First-principles data

B3LYP run on Hf3SSe5 [P3m1] finished: computed largest energy gap near the Fermi level = 1.595 eV, computed HOMO-LUMO gap = 1.595 eV
GGA-PBE run on La₃Al₂GaO₉ [P3̄m1, no. 164], neutral vacancy on the Al sublattice (V_Al), 45-atom cell finished: maximum local spin moment = 0.335 μ_B
GGA-PBE run on zinc-blende aluminum nitride(110) surface, 7.7 Å film finished: ionisation energy = 5.41 eV; vs observed: AlN (P63mc): ionisation energy 9.5 eV (air-exposed epitaxial film, unchanged after sputter and anneal, synchrotron ARUPS)
GGA-PBE run on tantalum pentoxide (Ta₂O₅) [C2/m, no. 12], neutral vacancy on the Ta sublattice (V_Ta), 28-atom cell finished: total magnetization of the cell = 5 μ_B, maximum local spin moment = 1.113 μ_B
r²SCAN run on Ga3AlAs2P2 [Cm], (010) surface, 7.9 Å film finished: mean nearest-neighbour (NN) spacing = 2.359 Å, z_max − z_min of the slab's atomic positions = 6.478 Å, shortest interatomic contact = 2.319 Å
MACE-MPA-0 (machine-learned potential) run on FeNiB₂(010) surface [Amm2, no. 38], 8.7 Å film finished: surface energy per unit area = 2.65 J/m^2
GGA-PBE run on ZnGeAsP [I212121] finished: harmonic average of the effective mass of holes over crystal directions = 0.101 m₀, maximum phonon frequency at Γ (simulation cell) = 340.2 cm⁻¹, mixing energy relative to ZnGeP₂ and ZnGeAs₂ in the I4̄2d structure = 7.610 meV/atom
GGA-PBE run on InAl₃O₆ [R3, no. 146], Zn substituting for Al (Zn_Al) (site 1 of 3), 1 in 12 finished: total magnetization of the cell = 0.999 μ_B, maximum local spin moment = 0.089 μ_B
PBE+D3(BJ) run on Cs₂SnBr₃I₃ [Fmm2, no. 42] (remark: doubtful: it includes the strain energy of another functional's geometry) finished: formation energy = -1.39 eV/atom
WC run on CuAl2-type iron distannide(101) surface, 10.2 Å film (remark: not the ground state) finished: work function = 4.23 eV
GGA-PBEsol run on ScInGaN₃ [P3m1, no. 156] finished: harmonic average of the effective mass of holes over crystal directions = 0.668 m₀, isotropic shear modulus μ (Hill approximation) = 106.6 GPa, VRH Young's modulus = 272.3 GPa, c11 = 378.6 GPa, c12 = 140.0 GPa
GGA-PBEsol run on Mn2IrCoGe2 [P-6m2] finished: c13 = 76.72 GPa, c33 = 270.1 GPa, c44 = 29.18 GPa, maximum local spin moment = 2.637 μ_B
GGA-PBE run on Mg₂SnSiN₄(100) surface [I4̄, no. 82], 9.5 Å film finished: electron affinity = 5.30 eV
DFT-LDA run on TaW5 [P2/m] finished: unit cell dimension a = 2.737 Å, lattice constant b = 4.466 Å, lattice parameter c = 7.733 Å, D_calc = 19.33 g/cc, mean nearest-neighbour (NN) spacing = 2.709 Å, β (conventional cell) = 90.07 deg
DFT-LDA run on ScAlO3 [R3c], Cd substituting for Al, 1 in 8 finished: unit cell dimension a = 5.081 Å, lattice parameter c = 13.32 Å, ⟨d⟩ from the doped site to its 6 NNs = 2.167 Å, relative variation of the volume per atom = 4.513 %
PET-MAD-S 1.6 (machine-learned potential) run on HfZrH₄ [C2/m, no. 12] (remark: doubtful: it relaxed to a cell whose proportions differ from the given one's by over 8%) finished: formation energy = -0.56 eV/atom
PET-OMat-S (machine-learned potential) run on Fe₃RuZn₂Ge₂ [I4mm, no. 107] (remark: doubtful: the cell and its end members may not have kept one structure) finished: mixing energy relative to Ru₂ZnGe and Fe₂ZnGe in the P4/mmm structure = 9.004 meV/atom
DFT-LDA run on α-germanium selenide, free-standing 2D crystal, 2 layers finished: electron affinity = 3.83 eV; vs observed: GeSe (Pnma): electron affinity 4.27 eV (ionisation energy less the band gap)
GGA-PBE run on HfTiGe₂O₈ [Immm, no. 71] (remark: doubtful) finished: static ε_r = 39.8
revPBE+D3(BJ) run on B3 aluminum phosphide, Cd substituting for Al (Cd_Al), 1 in 16 (remark: doubtful) finished: substitution energy E_sub = 2.12 eV
r²SCAN run on AuCu I(110) surface, 12.3 Å film finished: work function = 4.87 eV
GGA-PBE run on Mn₃Co₃Sn₂ [Amm2, no. 38] finished: unit cell dimension a = 4.325 Å, lattice constant b = 5.534 Å, lattice parameter c = 9.249 Å
HSE06@PBE run on Mg₄ZnO₅ [Immm, no. 71] finished: computed lowest direct band-gap energy E_dir = 5.457 eV
GGA-PBEsol run on iron diantimonide (FeSb₂) [Pnnm, no. 58], (001)-oriented surface, 6.2 Å film (remark: doubtful) finished: surface energy per unit area = 1.29 J/m^2
DFT-LDA run on Al [Fm-3m], (001) surface, 16.1 Å film finished: work function = 4.32 eV; vs observed: work function 4.41 eV (fcc, (001) face)
PBE+D3(BJ) run on HfSSe [P3m1], sheet, 5 layers finished: electron affinity = 5.10 eV
GGA-PBEsol run on Ti₂NbAl₃ [P3̄m1, no. 164], Sn substituting for Al (Sn_Al) (11-fold site), 1 in 18 finished: substitution energy E_sub = 0.18 eV
SCAN run on PtNi [C2/m] finished: total magnetic moment per atom = 0.67 μB per atom; vs observed: Ni0.5Pt0.5 (alloy, Fm-3m): saturation moment per atom 0.22 μB (average moment per atom)
GGA-PBEsol run on NiAs-type vanadium phosphide(101̄0) surface, 5.3 Å film finished: work function = 4.92 eV
GGA-PBE run on CuAl3 [R-3m], (010) surface, 7.0 Å film (remark: doubtful: it includes the strain energy of another functional's geometry) finished: surface energy per unit area = 0.98 J/m^2
optB88-vdW run on Mo₃Se₄ [R3̄m, no. 166], free-standing 2D crystal, 2 layers finished: DOS within ~0.2 eV of E_F = 0.631 states/eV per atom
GGA-PBEsol run on 2H-silicon carbide(101̄0) surface, 13.3 Å film, hydrogen-capped finished: ionisation energy = 4.92 eV